With r2SCAN+rVV10, we obtain for LaRh2Si2 (I4/mmm) a volume of 17.4 Å³ per atom.
With r2SCAN+rVV10, we obtain for LaCuOSe (P4/nmm) a density ρ of 6.92 g/cc, a ΔE vs. competing phases of -48 meV atom⁻¹ and a cohesive energy of the solid of 5.72 eV per atom.
Calculations on the (10-11) surface of Sr2Mo2Ni12Ga3 (R3m) (NSP calculation) with r2SCAN yield a surface energy per unit area of 1.32 J/m2.
With r2SCAN, we obtain for wurtzite CuH a volume of 7.9 Å³ per atom. Experiment gives CuH (P63mc) a volume of 8.36 Å³/atom (diffraction).
With r2SCAN+rVV10, we obtain for ZrSi2N4 (P-3m1) a volume of 11.0 Å³ per atom.
With r2SCAN, we obtain for ScRe2SiC (Cmcm) a density ρ of 10.22 g/cc, a ΔE vs. competing phases of 96 meV atom⁻¹, a cohesive energy of the solid of 6.68 eV per atom and a N(E_F) of 0.43 per eV per atom.
With VASP (PBEsol with hybrid band edges), we obtain for GaAs, doped with 10^16.91 cm⁻³ Be, grown at 670 °C with anion share 0.1 (remark: an upper limit) a log10 of the compensating charge concentration in cm⁻³ of 12.
Calculations on Ge grown at 900 °C and doped with Ga to 10^19.8 cm⁻³ with our DFT code (r2SCAN) yield a log₁₀(p/cm⁻³) of 19.80, a log10 dopant solubility [cm^-3] of 20.94 and a thermodynamic supersaturation of -0.798 eV.
With VASP (PBEsol with hybrid band edges), we obtain for Cd-doped (10^15 cm⁻³) InSe alloyed with 20% GaSe and grown at 325 °C with an anion share of 1 a log₁₀(p/cm⁻³) of 14.56, a log10 dopant solubility [cm^-3] of 15.25 and a thermodynamic supersaturation of -0.0541 eV.
With r2SCAN+rVV10, we obtain for Hf2SnSb3 (P-4m2) a magnetization M of 0.00 μB/atom.
With LDA, we obtain for pyrochlore Lu2Ge2O7 a calculated smallest direct gap of 3.98 eV.
Calculations on Ti2CdC (P63/mmc) with r2SCAN+rVV10 yield a volume of 14.8 Å³ per atom.
With our DFT code (PBEsol), we obtain for SiC: 4H-SiC with 2 N added and 3 C removed, in charge state +2, structure 4160fc an E − E_start of -0.36 eV.
With PBE, we obtain for the (221) surface of LaIr3 (Pm-3m) a surface energy per unit area of 0.50 J/m2.
With HSE06, we obtain for ThFeH6 (R-3m) a calculated smallest direct gap of 3.47 eV.
Calculations on YPb2 (Cmcm) with PBE yield a volume of 29.1 Å³ per atom. When it is measured, the volume is 27.77 Å³/atom (diffraction).